rhombohedral Ta2GaGe (R3m) / rev-vdW-DF2 / calculated Eg 0.00 eV
V2Cr3 (I4/mmm), -0.5% biaxial strain in the (110) plane / hybrid DFT (HSE06) / calculated Eg 0.00 eV
Sb2ScAlO6 (R3m) / revPBE0 / calculated Eg 5.19 eV
monoclinic LaGaSe2 (P2_1) / DFT (PBEsol) / calculated Eg 0.52 eV
rhombohedral La3Zn3Si2Ge (R32) / DFT (PBEsol) / calculated Eg 0.00 eV
monoclinic Hf2ZrSnSe8 (C2/m) / SOGGA / calculated Eg 0.00 eV
cubic VCoSi (F-43m), +2.4% (001) biaxial strain, out-of-plane dimension fixed / DFT (LDA) / calculated Eg 0.43 eV
tetragonal HgPbS2 (P-4m2) / hybrid DFT (HSE06) / calculated Eg 1.21 eV
monoclinic Rb3In2I5 (C2/m) / hybrid DFT (HSE06) / calculated Eg 3.20 eV
Ruddlesden-Popper strontium orthotitanate / hybrid DFT (HSE06) / calculated Eg 3.51 eV [measured: band gap = 3.33 eV (Ruddlesden-Popper n=1 layered perovskite, tetragonal, powder, UV-Vis diffuse reflectance)]
MgCdSSe (P3m1), +3% biaxial strain in the (0001) plane / AM05 / calculated Eg 1.37 eV
HfZr5Rh4Cu2 (I4mm) / HISS / calculated Eg 0.00 eV
triclinic Li4Sn2Se3STe2 (P1) / r2SCAN0 / calculated Eg 3.39 eV
AuPbAs (P3m1) / HSE12s / calculated Eg 0.00 eV
ZnAlSbTe (R3m), -2% uniaxial strain along [1-100] / hybrid DFT (HSE06) / calculated Eg 1.92 eV
orthorhombic Pt3Zn2Al (Cmmm) / hybrid DFT (HSE06) / calculated Eg 0.00 eV